Li6TeO6 (R-3): calculated and measured properties

Volume: measured: 9.70 Å³/atom (diffraction); 9.69 Å³/atom (diffraction) | calculated: DFT (PBE) 10.19 Å³/atom; HSE06 hybrid DFT 9.79 Å³/atom; DFT (PBEsol) 8.812 Å³/atom; PET-OMAD-S (machine-learned potential) 9.886 Å³/atom; MACE-MPA-0 (machine-learned potential) 9.23 Å³/atom; PET-MAD-S 1.6 (machine-learned potential) 9.602 Å³/atom; B1WC 9.463 Å³/atom; r2SCAN meta-GGA 9.62 Å³/atom; r2SCAN+rVV10 9.45 Å³/atom
Lattice constant a: measured: 7.92 Å (diffraction); 7.922 Å (diffraction) | calculated: DFT (PBE) 5.793 Å; r2SCAN meta-GGA 8.837 Å
Lattice constant c: measured: 6.964 Å (diffraction); 6.956 Å (diffraction) | calculated: DFT (PBE) 7.226 Å; r2SCAN meta-GGA 5.063 Å